crystal & symmetry & case & method & remark & result & observed \\
\hline
AlSc$_{2}$N$_{3}$ & P2/m, no. 10 & - & r²SCAN & without LO-TO splitting & highest-frequency Γ mode without LO–TO splitting 749 cm⁻¹ & - \\
Ga$_{3}$V$_{2}$Ti & Cmmm, no. 65 & uniaxial ε_[010] = +2.4%, ε$_{⊥}$ = 0 & r²SCAN & - & average DOS within approximately ±0.2 eV of the Fermi level 0.506 states/eV per atom; E$_{strain}$ 5.149 meV/atom; uniaxial stress (+ tensile, − compressive) 4.732 GPa & - \\
Ir$_{3}$V & Pm$\bar{3}$m, no. 221 & - & TM & - & average DOS within approximately ±0.2 eV of the Fermi level 0.515 states/eV per atom; mean Fermi velocity ⟨v$_{F}$⟩ 4.890 10⁵ m/s & - \\
SnSrLi$_{2}$Te$_{4}$ & I$\bar{4}$2m, no. 121 & - & r²SCAN & - & atomic volume 32.4 Å³/atom & - \\
CdCu$_{2}$SiTe$_{3}$Se & Cm, no. 8 & - & AK13 & - & computed band gap 0.98 eV & - \\
In2Ga2SSe3 & Pm & -2% biaxial strain in the (001) plane & r2SCAN+D4 & - & atomic volume 25.7 Å³/atom & - \\
Al$_{3}$InN$_{2}$As$_{2}$ & P3m1, no. 156 & shear strain of +2.4% between the [1$\bar{1}$00] and [11$\bar{2}$0] directions & MACE-MPA-0 (machine-learned potential) & without LO-TO splitting & highest-frequency Γ mode without LO–TO splitting 659 cm⁻¹ & - \\
AlMo$_{2}$ & Cmcm, no. 63 & - & r²SCAN & - & volumetric mass density 7.878 g cm⁻³; mean nearest-neighbour (NN) spacing 2.662 Å; lattice constant a 4.468 Å; lattice parameter b 9.162 Å; cell length c 4.508 Å; average Mo-site bond length (first coordination sphere) 2.827 Å & - \\
SnSi$_{7}$ & R3m, no. 160 & -3% biaxial strain in (0001), no Poisson relaxation & HSE & - & computed band gap 0.00 eV & - \\
H$_{2}$InIBr$_{4}$ & P1, no. 1 & - & rVV10 & doubtful & hole conductivity effective mass (directional harmonic mean) 1.165 mₑ & - \\
Li2CaI4 & C2/m & - & LC-ωPBE & - & computed band gap 9.94 eV & - \\
AlIn$_{4}$As$_{5}$ & I$\bar{4}$m2, no. 119 & - & r²SCAN & - & hole conductivity effective mass (directional harmonic mean) 0.086 mₑ; Voigt–Reuss–Hill shear modulus 31.62 GPa; E$_{VRH}$ 80.92 GPa; c$_{11}$ 110.5 GPa; c$_{12}$ 26.15 GPa & - \\
Zn$_{2}$CaTeO$_{6}$ & R3, no. 146 & - & r²SCAN & - & wavenumber of the lowest-lying optical phonon at the Brillouin zone centre (negative if imaginary) 92.28 cm⁻¹; direction-averaged optical dielectric constant 3.812; n$_{∞}$ (orientational average) 1.952; linear birefringence (e-ray index minus o-ray index) -0.040 & - \\
hcp Au & P63/mmc & - & GGA-PBEsol & - & atomic volume 17.0 Å³/atom & volume = 17.77 Å³/atom (diffraction) \\
PbTe & P6$_{3}$/mmc, no. 194 & ε_[11$\bar{2}$0] = +0.8%, uniaxial & HSE & - & wavenumber of the lowest-lying optical phonon at the Brillouin zone centre (negative if imaginary) -28.45 cm⁻¹ & - \\
Nb$_{2}$Ta$_{2}$CN & P3m1, no. 156 & (11$\bar{2}$0) in-plane biaxial strain of +1% & r²SCAN & - & average DOS within approximately ±0.2 eV of the Fermi level 0.385 states/eV per atom; E$_{strain}$ 4.214 meV/atom; mean in-plane stress σ$_{∥}$ (positive = tensile) 4.869 GPa & - \\